First-principles data

Pt3TeS2Se3 (space group Cm, #8), [010] axis strained uniaxially by -2%
functional: rVV10
N(E) within ~0.2 eV of E_F: 0.198 states/eV per atom
elastic strain energy: 2.920 meV/atom
longitudinal stress in uniaxial tension (+) or compression (−): -2.180 GPa

Y3SiC (space group Pm-3m)
functional: DFT-r2SCAN
Poisson's ratio (Voigt–Reuss–Hill average): 0.193
polycrystalline P-wave velocity: 6.281 km s⁻¹
v_t (polycrystal): 3.873 km s⁻¹
Debye characteristic temperature from elastic data: 453.4 K

Pb2CaBiBr2Cl (space group P4/mmm)
functional: DFT-HSE06
N(E) within ~0.2 eV of E_F: 0.111 states/eV per atom
VRH shear modulus G: 13.08 GPa
aggregate Young's modulus Y (VRH): 34.43 GPa
elastic stiffness constant C11: 71.75 GPa
elastic stiffness constant C12: 14.13 GPa
elastic stiffness constant C13: 11.14 GPa

fluorite-type AuIn2, [110] axis strained uniaxially by +0.75%
functional: DFT-r2SCAN
volume per atom: 23.7 Å³/atom
experiment: unstrained AuIn2 (Fm-3m): volume = 22.91 Å³/atom (diffraction)

Hf3SnO8 (space group P2)
functional: DFT-PBEsol
calculated band gap: 3.73 eV

EuAgSeF (space group P4/nmm, #129), +3% strain along [110], no Poisson relaxation
functional: PET-OMat-S (machine-learned potential)
remark: without LO-TO splitting
highest Γ-point phonon frequency: 253 cm-1

CaZnGa3 (space group I-4m2, #119)
functional: DFT-PBEsol
B_0: 64 GPa

NS2O (space group P-1, #2), at a pressure of 4 GPa
functional: rVV10
volume per atom: 15.4 Å³/atom

AgInS2O8 (space group C2/m)
functional: SevenNet-0 (machine-learned potential)
volume per atom: 14.5 Å³/atom

SrPt2GeAl (space group I-4m2, #119)
functional: DFT-r2SCAN
electron-phonon resistivity at 300 K: 18.3 μΩ cm

HfSTe (space group C2/m, #12)
functional: N12-SX
calculated band gap: 0.00 eV

SnPb3Ge4Si4 (space group P1, #1)
functional: MACE-MPA-0 (machine-learned potential)
B_0: 46 GPa

La2RhPtGa6 (space group Amm2, #38)
functional: rev-vdW-DF2
calculated band gap: 0.00 eV

Zn4SnS5 (space group I4/mmm)
functional: DFT-r2SCAN
ΔH_f: -0.57 eV/atom

ilmenite MgTiO3, [0001] axis strained uniaxially by -3%
functional: DFT-r2SCAN
avg. transverse strain ε_T: 0.600 %

Ba2MnTeO6 (space group Fm-3m, #225)
functional: SevenNet-l3i5 (machine-learned potential)
remark: not the ground state; without LO-TO splitting
highest Γ-point phonon frequency: 631 cm-1

Be3ZnSe4 (space group P-43m), at 7.5 GPa
functional: DFT-HSE06
unit cell dimension a: 5.144 angstrom
volumetric mass density: 4.981 g/cc
nearest-neighbor distance averaged over all atoms: 2.210 angstrom
smallest first-neighbour distance of selenium: 2.191 angstrom
maximum first-shell bond length around selenium: 2.347 angstrom
volume strain ε_V: -8.045 %

Cs2GeCl5Br (space group I4mm)
functional: PBEsol+D3
volume per atom: 29.7 Å³/atom

Hf2PdAg (space group P4/mmm, #123)
functional: LDA (VWN)
remark: doubtful
N(E) within ~0.2 eV of E_F: 1.022 states/eV per atom
mean Fermi velocity ⟨v_F⟩: 3.388 10⁵ m/s

Cd2AlBiO6 (space group R3)
functional: vdW-DF-cx
volume per atom: 12.1 Å³/atom

Nb2Pt (space group I4/mcm, #140), at a pressure of 12 GPa
functional: DFT-r2SCAN
volume strain ε_V: -4.768 %

ZnScSe2 (space group R-3m, #166)
functional: SCAN
volume per atom: 20.5 Å³/atom

Cu4TiTe4 (space group I-42m)
functional: DFT-HSE06
Γ-point frequency of the computational cell's topmost phonon branch: 283.9 cm-1

NbAuPd (space group Cmme, #67)
functional: DFT-PBEsol
remark: doubtful: it relaxed to a cell whose proportions differ from the given one's by over 8%
B_0: 195 GPa